DFT results

compound, space group, system, observed, theory, remark, result
Ca2CrRe2O12, No. 15, -, -, r2SCAN, -, energy of formation -2.26 eV per atom
Ti2Nb3W5Si8N22, No. 187, -, -, "r2SCAN, from the optical spectrum", -, plasma energy of the free electrons 2.70 eV
Ba4ScSnSb2O12, R-3m, (0001) surface, -, PBEsol, -, surface energy 0.59 J/m²
Ba4SrFeTa2O12, No. 12, -, -, r2SCAN+U, -, density 6.98 g/cm³; energy above competing phases 40 meV/atom
ordered Na0.5Li1.5BeF4, No. 46, -, -, r2SCAN, -, "electronic permittivity 1.89; lowest optical vibration 53 cm⁻¹; highest vibration at Γ, with the longitudinal shift 969 cm⁻¹; polar coupling factor 1/ε∞ − 1/ε0 0.451"
LaAgO2, No. 166, -, -, r2SCAN, -, density 5.95 g/cm³; energy above competing phases 23 meV/atom; cohesive energy 5.49 eV/atom
SrPtH4, No. 71, -, -, r2SCAN+rVV10, -, largest acousto-optic figure of merit for longitudinal sound 61.80 10⁻¹⁵ s³/kg; largest Brillouin figure n⁷p²/ρv 516.6 10⁻⁹ m² s/kg; change of the mean refractive index with pressure 20.27 10⁻³ per GPa; largest stress-optic coefficient 29.01 per TPa
YTc2, No. 227, -, YTc2 (P63/mmc): volume 18.43 Å³/atom (diffraction), r2SCAN, -, volume 18.4 Å³ per atom
SmAcBe2O5, No. 5, -, -, HSE06, 4f levels left out, calculated band gap 5.84 eV
Cu4SiS5, No. 82, -, -, r2SCAN, -, least plasma energy over polarisations 2.55 eV; ratio of the second-greatest to the greatest of the three principal plasma energies 0.90; share of sunlight that a flat surface absorbs 64 %; transmittance of daylight through a film 10 nm thick 89 %; plasmonic quality −ε1/ε2 at 633 nm 0.00; reflectance at 633 nm 4 %
RbCu3O2, No. 164, -, -, r2SCAN, -, net moment 0.00 μB per atom
Ge3Te2Se, No. 62, -, -, r2SCAN+rVV10, -, shear modulus 15 GPa; Young's modulus 37 GPa
Ni2AlTe, No. 129, -, -, r2SCAN+rVV10, -, volume 16.9 Å³ per atom
CsHgAlTe3, P21/c, (100) surface, -, r2SCAN, -, surface energy 0.13 J/m²
Cs3BiTe3, Cmce, no spin, -, r2SCAN+rVV10, -, energy of formation -0.94 eV per atom
LaInTe, P4/nmm, -, -, PBEsol, -, density 7.13 g/cm³; energy above competing phases 112 meV/atom; states at Fermi level 0.74 per eV per atom
ScGeSi, No. 63, spin-orbit: if heavy, -, r2SCAN, -, "phonon-limited resistivity at 300 K along the best direction 15.88 μΩ cm; ratio of the highest to the lowest resistivity by direction 2.36; phonon-limited resistivity at 77 K by Ziman's formula in r2SCAN, with any correction for spin-orbit coupling 2.64 μΩ cm; rise of the phonon-limited resistivity with temperature at 300 K in r2SCAN, with any correction for spin-orbit coupling 0.379 % per K; Drude lifetime of the electrons at 300 K in r2SCAN, with any correction for spin-orbit coupling 7.6 fs; plasma energy in r2SCAN, with any correction for spin-orbit coupling 5.44 eV"
molybdenum difluoride dioxide (MoO2F2), No. 42, -, -, r2SCAN+rVV10, -, volume 12.6 Å³ per atom
ZrSeS2, No. 11, carriers: electrons, -, "HSE06 with spin-orbit coupling where it matters, at 300 K", -, density-of-states mass of the electrons in HSE06 1.68 mₑ
NaCu2O3, Pmmn, spin-orbit: if heavy, -, "phonons alone in r2SCAN, at 300 K", -, "phonon-limited resistivity at 300 K 22.11 μΩ cm; mean free path of electrons at 300 K in r2SCAN, with any correction for spin-orbit coupling 8.1 nm"
Ca5Al2P6, No. 55, -, -, r2SCAN, -, shear modulus 44 GPa; Young's modulus 108 GPa
CuMnO3, No. 2, -, -, r2SCAN+U, -, largest atomic moment 2.58 μB; magnetisation 0.48 T; lead of parallel spins over the best other order -48 meV per magnetic atom
SrCo2Ga3Al6, No. 191, -, -, r2SCAN, -, shear modulus 62 GPa; Young's modulus 153 GPa
(0001)-oriented ThMg2Bi2 surface, No. 164, -, -, r2SCAN, -, work function 3.31 eV
Cu5CdSn2Te4Se4, P-42m, -, -, PBEsol, -, density 6.10 g/cm³; energy above competing phases 45 meV/atom; states at Fermi level 0.29 per eV per atom
MgAl2GeAs4, No. 31, -, -, HSE06, -, calculated least direct gap 2.07 eV; calculated band gap with spin-orbit coupling 1.60 eV
Li2La2Pr4Ga, No. 139, -, -, r2SCAN, -, shear modulus 18 GPa; Young's modulus 44 GPa
(101)-oriented Ni17BeGe6 surface, No. 129, without spin polarization, -, r2SCAN, -, surface energy 2.15 J/m²
Fe2RuTe6, No. 162, -, -, r2SCAN, -, shear modulus 81 GPa; Young's modulus 192 GPa
CdGa2GeAs4, Pmn21, -, -, r2SCAN+rVV10, -, net moment 0.00 μB per atom
Pr3HfAs2F7, No. 160, -, -, r2SCAN, -, static permittivity 28.6
FeB4O7, Cmcm, -, -, r2SCAN+U, without scattering by spins, lattice thermal conductivity along a at 300 K by the Boltzmann equation in r2SCAN+U 10.12 W/(m K); lattice thermal conductivity along b at 300 K by the Boltzmann equation in r2SCAN+U 12.94 W/(m K); lattice thermal conductivity along c at 300 K by the Boltzmann equation in r2SCAN+U 9.71 W/(m K); lattice thermal conductivity in its best direction at 300 K by the Boltzmann equation in r2SCAN+U 12.94 W/(m K); mean lattice thermal conductivity with one isotope of each element at 300 K by the Boltzmann equation in r2SCAN+U 11.01 W/(m K)